compound; symmetry; case; method; result; experiment
Sc2GeS; I41/amd; (001) surface; r2SCAN; E_vac − E_F 4.2 eV; -
ThNI; P4/nmm; -; r²SCAN+rVV10; heat of formation -2.1 eV atom⁻¹; -
tetragonal SiTe4Tl2Zn; I-42m; -; r2SCAN; "elastic shear modulus 13 GPa; E-modulus 34 GPa"; -
orthorhombic Ca3Ga2Pt2; Pbcm; -; r2SCAN; net magnetization 0.0 μ_B/atom; -
Ta2V3Co; R-3m; no spin; r2SCAN; heat of formation -0.2 eV atom⁻¹; -
orthorhombic In2PtSr; Cmcm; -; r²SCAN+rVV10; mean E_vac for a set of vacancies 1.32 eV; -
chalcopyrite AgAlS2; I-42d; -; HSE06; computed E_g 3.2 eV; band gap = 3.13 eV (single crystal, room-temperature gap)
(11-20)-oriented trigonal GaLaSn surface; P3m1; -; r²SCAN+rVV10; γ_surf 1.1 J/m²; -
rhombohedral N2Tm3; R-3m; -; r²SCAN+D4; bulk modulus B 117 GPa; -
tetragonal BiGa2Se4; P4/nnc; -; r2SCAN; "ρ 5.62 g/cm3; energy above the convex hull of competing phases -35 meV/atom; cohesive energy 3.22 eV atom⁻¹"; -
tetragonal Ag2CuSbTe4; I-42m; neon interstitial; r²SCAN+rVV10; "Ne binding energy (one added atom) -0.71 eV; change in cell volume induced by one extra neon atom 9.9 Å^3; change in total magnetic moment of the cell on adding one Ne atom 0.00 μB"; -
(411)-oriented alpha-Si3Ta5 surface; I4/mcm; -; r2SCAN; γ_surf 2.6 J/m²; -